Benchmark for FePSe3 (R-3)

Band gap
- calculated, r²SCAN+rVV10: 0.70 eV
- calculated, r2SCAN: 0.55 eV
- expt.: 1.3 eV

Lattice constant a
- calculated, r²SCAN+rVV10: 6.083 Å
- expt.: 6.26 Å (trigonal layered MPX3, 300 K, hexagonal setting, powder XRD)
- expt.: 6.262 Å (15 K, neutron powder diffraction)
- expt.: 6.27 Å

Lattice constant c
- calculated, r²SCAN+rVV10: 18.74 Å
- expt.: 19.8 Å (trigonal layered MPX3, 300 K, hexagonal setting, powder XRD)
- expt.: 19.799 Å (295 K, powder X-ray diffraction)